TiOF [I41md] was studied in DFT (r2SCAN), where its net magnetization equals 0.33 μB per atom.
rhombohedral CsGeBr3 was studied in DFT (PBE), where its mass per unit volume equals 3.87 g cm⁻³, its formation energy ΔEcp relative to the most competing phases equals -53 meV atom⁻¹ and its atomisation energy per atom equals 2.86 eV per atom.
Within r2SCAN+rVV10, LiCuTiBr6 [P1] is found to have a mass per unit volume of 4.41 g cm⁻³, a formation energy ΔEcp relative to the most competing phases of 6 meV atom⁻¹ and an atomisation energy per atom of 3.37 eV per atom.
Within r2SCAN+rVV10, CsSrCl3 [Imma] is found to have a V/N of 34.8 A^3/atom.
Within hybrid DFT (HSE06), Ac2ZnZrO6 [R-3] is found to have a calculated electronic band gap of 5.84 eV.
Within DFT (r2SCAN), LiRhSe2 [R3m] is found to have a formation energy ΔEcp relative to the most competing phases of 39 meV atom⁻¹.
SO2 [Aea2] was studied in hybrid DFT (HSE06), where its calculated Eg^dir equals 4.84 eV.
Within r2SCANh, ZnFeCrO4 [Imma] is found to have a ΔEf of -2.07 eV per atom.
Within DFT (r2SCAN), Li2TcF6 [P-31m] is found to have a net magnetization of 0.00 μB per atom.
Cu5Fe2Cr3O10 [C2/m] was studied in r2SCAN+U, where its maximum local moment m_max equals 3.98 μ_B, its magnetic polarization J equals 0.00 T and its energy of the lowest non-ferromagnetic order relative to the ferromagnetic state equals -17 meV per magnetic atom.
In experiments on CaCr2O4 (Pmmn), the volume is 11.79 Å³/atom (diffraction). CaCr2O4 [P21/m] was studied in DFT (r2SCAN), where its V/N equals 11.6 A^3/atom.
Within HSEsol, KCdSb [P4/nmm] is found to have a calculated electronic band gap of 0.32 eV.